DFT results

Crystal, Symmetry, System, Functional, Remark, Result, observed
ordered Sc0.5Al0.5N, R-3m, under 8 GPa, PBEsol on HSE06 bands with spin–orbit coupling, -, electron mobility averaged over all directions at room temperature 616.2 cm² V⁻¹ s⁻¹; in-plane (basal) electron mobility at room temperature 599.8 cm² V⁻¹ s⁻¹; 300 K electron mobility along the crystallographic c-axis 649.0 cm² V⁻¹ s⁻¹; isotropically averaged hole mobility (T = 300 K) 401.8 cm² V⁻¹ s⁻¹; mobility of holes parallel to the basal plane at room temperature 230.5 cm² V⁻¹ s⁻¹; c-axis hole mobility at room temperature 744.4 cm² V⁻¹ s⁻¹, -
wurtzite MgSe, P63mc, +0.75% uniaxial strain along [1-100], PBEsol on HSE06 bands with spin–orbit coupling, -, "electron mobility averaged over all directions at room temperature 290.7 cm² V⁻¹ s⁻¹; longitudinal electron mobility (parallel to stress, 300 K) 302.7 cm² V⁻¹ s⁻¹; mean electron mobility transverse to the applied stress at room temperature 284.7 cm² V⁻¹ s⁻¹; isotropically averaged hole mobility (T = 300 K) 20.10 cm² V⁻¹ s⁻¹; μ_h along the stress axis at room temperature 11.38 cm² V⁻¹ s⁻¹; average hole mobility perpendicular to the stress at room temperature 24.45 cm² V⁻¹ s⁻¹", -
ordered CaSe0.5Te0.5, P-6m2, -, PBEsol on HSE06 bands with spin–orbit coupling, -, electron mobility averaged over all directions at room temperature 35.59 cm² V⁻¹ s⁻¹; in-plane (basal) electron mobility at room temperature 29.11 cm² V⁻¹ s⁻¹; 300 K electron mobility along the crystallographic c-axis 48.56 cm² V⁻¹ s⁻¹; isotropically averaged hole mobility (T = 300 K) 42.38 cm² V⁻¹ s⁻¹; mobility of holes parallel to the basal plane at room temperature 28.12 cm² V⁻¹ s⁻¹; c-axis hole mobility at room temperature 70.91 cm² V⁻¹ s⁻¹, -
SnGeSSe, R3m, at 0.5 GPa, PBEsol on HSE06 bands with spin–orbit coupling, doubtful, electron mobility averaged over all directions at room temperature 263.7 cm² V⁻¹ s⁻¹; in-plane (basal) electron mobility at room temperature 255.4 cm² V⁻¹ s⁻¹; 300 K electron mobility along the crystallographic c-axis 280.2 cm² V⁻¹ s⁻¹; isotropically averaged hole mobility (T = 300 K) 116.6 cm² V⁻¹ s⁻¹; mobility of holes parallel to the basal plane at room temperature 132.6 cm² V⁻¹ s⁻¹; c-axis hole mobility at room temperature 84.63 cm² V⁻¹ s⁻¹, -
AlB3N4, Cm, +1.6% [100] uniaxial strain, PBEsol on HSE06 bands with spin–orbit coupling, doubtful, electron mobility averaged over all directions at room temperature 53.60 cm² V⁻¹ s⁻¹; mean electron mobility transverse to the applied stress at room temperature 49.25 cm² V⁻¹ s⁻¹, -
4H-silicon carbide, -, ε_biax = -2.4% in the (0001) plane, PBEsol on HSE06 bands with spin–orbit coupling, -, "electron mobility averaged over all directions at room temperature 1360 cm² V⁻¹ s⁻¹; electron mobility μ_⊥ (perpendicular to the strained plane, T = 300 K) 1607 cm² V⁻¹ s⁻¹; isotropically averaged hole mobility (T = 300 K) 136.0 cm² V⁻¹ s⁻¹; mean in-plane hole mobility at room temperature (plane of strain) 148.3 cm² V⁻¹ s⁻¹; mobility of holes along the normal to the strained plane at room temperature 111.4 cm² V⁻¹ s⁻¹", "unstrained SiC (4-layer polytype, P63mc): hole mobility = 120 cm²/(V s) (300 K, handbook's upper value for pure samples); unstrained SiC (4H, P63mc): electron mobility = 1000 cm²/(V s) (bulk mobility)"
CsBe4P3, P4/mmm, -, PBEsol on HSE06 bands with spin–orbit coupling, -, electron mobility averaged over all directions at room temperature 157.1 cm² V⁻¹ s⁻¹; in-plane (basal) electron mobility at room temperature 185.8 cm² V⁻¹ s⁻¹; 300 K electron mobility along the crystallographic c-axis 99.51 cm² V⁻¹ s⁻¹; isotropically averaged hole mobility (T = 300 K) 64.53 cm² V⁻¹ s⁻¹; mobility of holes parallel to the basal plane at room temperature 87.80 cm² V⁻¹ s⁻¹; c-axis hole mobility at room temperature 17.98 cm² V⁻¹ s⁻¹, -
ordered In0.5Al0.5Sb, P-4m2, -, PBEsol on HSE06 bands with spin–orbit coupling, -, "electron mobility averaged over all directions at room temperature 7066 cm² V⁻¹ s⁻¹; in-plane (basal) electron mobility at room temperature 7026 cm² V⁻¹ s⁻¹; 300 K electron mobility along the crystallographic c-axis 7147 cm² V⁻¹ s⁻¹; mean μ_e in the strained plane at room temperature 7026 cm² V⁻¹ s⁻¹; electron mobility μ_⊥ (perpendicular to the strained plane, T = 300 K) 7147 cm² V⁻¹ s⁻¹; isotropically averaged hole mobility (T = 300 K) 626.6 cm² V⁻¹ s⁻¹", "In0.5Al0.5Sb (alloy, F-43m): hole mobility = 80 cm²/(V s) (298 K)"
SnSi2, I41/amd, +0.8% biaxial strain in the (110) plane, PBEsol on HSE06 bands with spin–orbit coupling, doubtful, electron mobility averaged over all directions at room temperature 1913 cm² V⁻¹ s⁻¹; mean μ_e in the strained plane at room temperature 1729 cm² V⁻¹ s⁻¹, -
tetragonal SiS2, I-42d, -1.6% biaxial strain in the (100) plane, PBEsol on HSE06 bands with spin–orbit coupling, -, "electron mobility averaged over all directions at room temperature 141.2 cm² V⁻¹ s⁻¹; mean μ_e in the strained plane at room temperature 147.0 cm² V⁻¹ s⁻¹; electron mobility μ_⊥ (perpendicular to the strained plane, T = 300 K) 129.6 cm² V⁻¹ s⁻¹; isotropically averaged hole mobility (T = 300 K) 29.16 cm² V⁻¹ s⁻¹; mean in-plane hole mobility at room temperature (plane of strain) 33.23 cm² V⁻¹ s⁻¹; mobility of holes along the normal to the strained plane at room temperature 21.00 cm² V⁻¹ s⁻¹", -
Ge2Si, P-3m1, ε_biax = +1.5% in the (0001) plane, PBEsol on HSE06 bands with spin–orbit coupling, doubtful, electron mobility averaged over all directions at room temperature 2898 cm² V⁻¹ s⁻¹; mean μ_e in the strained plane at room temperature 4226 cm² V⁻¹ s⁻¹; isotropically averaged hole mobility (T = 300 K) 2060 cm² V⁻¹ s⁻¹; mean in-plane hole mobility at room temperature (plane of strain) 1168 cm² V⁻¹ s⁻¹; mobility of holes along the normal to the strained plane at room temperature 3843 cm² V⁻¹ s⁻¹, -
ordered In0.5Ga0.5N, P3m1, -3% [0001] uniaxial strain, PBEsol on HSE06 bands with spin–orbit coupling, -, "electron mobility averaged over all directions at room temperature 1572 cm² V⁻¹ s⁻¹; longitudinal electron mobility (parallel to stress, 300 K) 1516 cm² V⁻¹ s⁻¹; mean electron mobility transverse to the applied stress at room temperature 1600 cm² V⁻¹ s⁻¹; isotropically averaged hole mobility (T = 300 K) 44.49 cm² V⁻¹ s⁻¹; μ_h along the stress axis at room temperature 31.49 cm² V⁻¹ s⁻¹; average hole mobility perpendicular to the stress at room temperature 50.99 cm² V⁻¹ s⁻¹", -